DFT results

crystal & space group & case & method & remark & result & observed \\
\hline
TaMoN & Cm, no. 8 & - & PET-OMAD-S (machine-learned potential) & - & E_form -0.67 eV per atom & - \\
In3GaS4 & P2/m & Se substituting for S (site 1 of 4), 1 in 16 & r2SCAN meta-GGA & - & calculated widest DOS gap near the Fermi level E_F 1.879 eV; calculated energy gap between occupied and unoccupied states 1.879 eV & - \\
D019 Fe3Ga & P6_3/mmc, no. 194 & substitutional platinum on the gallium site, 1 in 6 & HSE06 hybrid DFT & - & DOS within ~0.4 eV of E_F 0.407 states/eV per atom; spin polarization near E_F -47.53 %; net magnetic moment of the simulation cell (spin only) 49.56 Bohr magnetons; maximum site-projected spin moment 2.962 Bohr magnetons & - \\
α-diplatinum silicide & - & substitutional silver on the platinum site, 1 in 16 & MS-PBEl & - & DOS within ~0.4 eV of E_F 0.273 states/eV per atom & - \\
La4Pd2Ag5 & P-1, no. 2 & neutral silver-site vacancy (site 3 of 3), 33-atom cell & r2SCAN meta-GGA & - & DOS within ~0.4 eV of E_F 0.683 states/eV per atom & - \\
CsCl-type PdIn & - & substitutional magnesium on the indium site, 1 in 16 & r2SCAN meta-GGA & - & substitution energy E_sub -0.74 eV & - \\
Sr3Ga3Si2SbO14 & P321, no. 150 & substitutional cadmium on the gallium site, 1 in 6 & r2SCAN+rVV10 & - & substitution energy E_sub 4.70 eV & - \\
Al7P2AsSb4 & R3m, no. 160 & substitutional lead on the aluminum site (site 3 of 7), 1 in 28 & AM05 & doubtful & net magnetic moment of the simulation cell (spin only) 0.270 Bohr magnetons; maximum site-projected spin moment 0.029 Bohr magnetons & - \\
LaAu2ZnAl & I-4m2 & (100) surface, 8.4 Å film & DFT (PBEsol) & - & surface formation energy 1.23 J m-2 & - \\
alpha-uranium trioxide & P-3m1, no. 164 & - & HSE06 hybrid DFT & - & mean atomic volume 12.5 A^3/atom & UO3 (Pm-3m): volume 18.06 Å³/atom (diffraction) \\
MgRhSb(110) surface & F-43m, no. 216 & 13.1 Å film & DFT-LDA & doubtful: it includes the strain energy of another functional's geometry & surface formation energy 1.14 J m-2 & - \\
VRuGa & I4mm, no. 107 & - & DFT (PBEsol) & - & Debye temperature derived from elastic moduli 455.8 K & - \\
OsHBr4Cl2 & P-1 & - & r2SCAN+D3(BJ) & - & maximum site-projected spin moment 1.957 Bohr magnetons; mixing enthalpy with respect to C2/m OsHBr6 and C2/m OsHCl6 1.813 meV per atom & - \\
ordered ZnS0.375Se0.625 & R3m, no. 160 & - & optPBE-vdW & - & calculated widest DOS gap near the Fermi level E_F 1.296 eV; calculated energy gap between occupied and unoccupied states 1.296 eV & - \\
HfSnGe2O8 & C2/m, no. 12 & neutral oxygen-site vacancy (next to 2 Ge and 1 Sn), 36-atom cell, from the pure elements & DFT-LDA & doubtful: it includes the strain energy of another functional's geometry & defect formation energy 4.49 eV & - \\
BaSrIn4O8 & Pm & - & DFT (PBEsol) & - & E_form -2.02 eV per atom & - \\
MgMn2Cl6 & C2/m, no. 12 & neutral chlorine-site vacancy (next to 3 Mn), 36-atom cell, from the pure elements & SevenNet-l3i5 (machine-learned potential) & not the ground state; doubtful: it includes the strain energy of another functional's geometry & defect formation energy 2.37 eV & - \\
Fe6Co & I4/mmm & (101) surface, 8.3 Å film & r2SCAN meta-GGA & - & net spin moment 2.71 μ_B/atom & - \\
Ti4Ta4W3(110) surface & C2/m, no. 12 & 8.9 Å film & HSE06 hybrid DFT & doubtful: it includes the strain energy of another functional's geometry & surface formation energy 2.80 J m-2 & - \\
LaRh2CoB & P2/m, no. 10 & substitutional zinc on the cobalt site, 1 in 6 & DFT (PBEsol) & - & substitution energy E_sub -0.17 eV & - \\
AlB5N6 & P3m1, no. 156 & substitutional gallium on the boron site (site 5 of 5), 20% Ga & RS-DDH & - & calculated widest DOS gap near the Fermi level E_F 4.404 eV; calculated energy gap between occupied and unoccupied states 4.404 eV & - \\
ordered Hf0.5Ti0.5CuGe2 & P4mm, no. 99 & neutral copper on the titanium site, 32-atom cell & r2SCAN meta-GGA & - & mean outward relaxation of the nearest neighbours around the defect -0.001 Å; greatest distance moved by any host atom 0.044 Å & - \\
HfPt7(100) surface & I4/mmm, no. 139 & 9.9 Å film & vdW-DF3-opt2 & doubtful: it includes the strain energy of another functional's geometry & surface formation energy 2.37 J m-2 & - \\
Cu6Zn & R-3, no. 148 & - & SevenNet-0 (machine-learned potential) & - & mean atomic volume 12.1 A^3/atom & - \\
Zr3Mo3N4 & R32, no. 155 & neutral nitrogen interstitial, 40-atom cell, from the pure elements & optB88-vdW & doubtful: it includes the strain energy of another functional's geometry & defect formation energy -1.06 eV & - \\
TmMn2Ge2 & I4/mmm & - & DFT (PBEsol) & - & a 3.881 Å; cell parameter along the c axis 10.69 Å; crystal density 8.750 g/cm³; average nearest-neighbor distance ⟨d_NN⟩ 2.518 Å; smallest interatomic separation 2.391 Å & a = 3.954, c = 10.823 Å (polycrystal, 300 K, powder X-ray diffraction) \\
Cs2TeCl4Br2 & I4/mmm, no. 139 & neutral bromine on the chlorine site, 36-atom cell, from the pure elements & DFT-LDA & doubtful: it includes the strain energy of another functional's geometry & defect formation energy 0.05 eV & - \\
DyNiSi2 & Cmcm, no. 63 & - & DFT (PBEsol) & not the ground state & a 3.949 Å; unit-cell edge length b 16.25 Å; cell parameter along the c axis 3.940 Å; crystal density 7.287 g/cm³; average nearest-neighbor distance ⟨d_NN⟩ 2.438 Å; smallest interatomic separation 2.238 Å & - \\
SrLa2Mg3Pd6Hg3 & F222 & - & SevenNet-0 (machine-learned potential) & - & polycrystalline shear wave velocity 1.459 km s⁻¹; Debye temperature derived from elastic moduli 174.7 K & - \\
MnNi5(010) surface & Cmmm, no. 65 & 20.9 Å film & r2SCAN meta-GGA & - & net spin moment 1.19 μ_B/atom & - \\
Pd5Ni(10-10) surface & R32, no. 155 & 5.4 Å film & HSE06 hybrid DFT & - & net spin moment 0.51 μ_B/atom & - \\
Cu2O (cuprous oxide) & P4_32_12, no. 96 & (101)-oriented surface, 10.5 Å film & r2SCAN+D3(BJ)-ATM & doubtful: the cells may differ in a second way, such as a distortion that only some of them made, so their differences needn't come from the stated change & EA 4.60 eV & Cu2O (cuprite, Pn-3m): electron affinity 3.1 eV (300 K, approximate value) \\